First-principles data

DFT-r2SCAN gives rhombohedral Fr3Os2O8 (R-3m, No. 166) an atomic volume of 23 Å³/atom.
DFT-r2SCAN gives hexagonal Ag3In (P63/mmc, No. 194) an atomic volume of 18 Å³/atom. In the lab, Ag3In (Pm-3m) shows a volume of 17.79 Å³/atom (diffraction).